Calculations on monoclinic CO6Si2 (C2, no. 5) with MACE-MPA-0 (machine-learned potential) yield a bulk modulus B_0 of 90 GPa. With LDA, we obtain for trigonal tellurium a bulk modulus B_0 of 40 GPa. As measured, it has a bulk modulus of 19 GPa. Calculations on orthorhombic CN2Ta2W (Amm2, no. 38) with PET-MAD-S 1.6 (machine-learned potential) yield a bulk modulus B_0 of 307 GPa. Calculations on cubic AlCLa3 (Pm-3m, no. 221) with PET-MAD-S 1.6 (machine-learned potential) yield a bulk modulus B_0 of 66 GPa.